ScCuAl2 [P4/mmm, #123]; OFR2; volume: 16 Å3/atom
CsNa2As [Fm-3m, #225]; DFT (r2SCAN); orientationally averaged effective hole mass (harmonic average): 0.307 m0
ordered Rb2Te0.5Se0.5 [P4/mmm, #123]; vdW-DF3-opt2; volume: 46 Å3/atom
Sr2ZrAlO6 [Fm-3m, #225]; DFT-PBEsol; bulk modulus B: 162 GPa
Cs2AgAs [Cmcm, #63], biaxially strained by +1.5% in the (001) plane; PET-OMAD-S (machine-learned potential); volume: 36 Å3/atom
Hf2ZrRh [P4/mmm, #123]; rSCAN (remark: doubtful); average band velocity magnitude at EF: 3.209 10⁵ m/s
Ti2Pd [P4/nmm]; DFT (r2SCAN); volume: 16 Å3/atom; vs expt.: Ti2Pd (I4/mmm): volume = 16.00 Å³/atom (diffraction)
IrRh2 [I4/mmm, #139]; hybrid DFT (HSE06); calculated bandgap: 0.0 eV
Cs5CuO2Te [P4/mmm]; LDA+U; volume: 34 Å3/atom
Na2Li2SnO4 [C2/m, #12]; DFT (r2SCAN); minimum optical phonon frequency ω_min at the Γ point (imaginary modes negative): 156.8 1/cm; mean electronic dielectric constant ε∞: 2.953; isotropically averaged refractive index n(λ → ∞): 1.718
TiMo2TaSi4 [Pmm2, #25]; DFT (r2SCAN); density of electronic states g(E) within roughly 0.2 eV on either side of the Fermi level: 0.447 states/eV per atom
MoZn2Al [P4/mmm, #123], +3% shear, axes [100] and [001]; DFT (r2SCAN) (remark: without LO-TO splitting); top zone-centre optical mode: 343 1/cm
Sb2OSe2 [C2/m, #12]; r2SCAN+D4 (remark: doubtful: it includes the strain energy of another functional's geometry); formation energy per atom: -0.7 eV per atom
PdAu [R-3m, #166]; HISS; calculated bandgap: 0.0 eV
ordered Ge0.75Si0.25 [P-3m1, #164]; PBEsol+SOC; volume: 22 Å3/atom
tetragonal LaVO4, uniaxial strain ε = +1% along [001]; PET-OMAD-S+D3(BJ) (machine-learned potential); volume: 15 Å3/atom; vs expt.: unstrained LaVO4 (P21/c): volume = 13.90 Å³/atom (293 K, diffraction)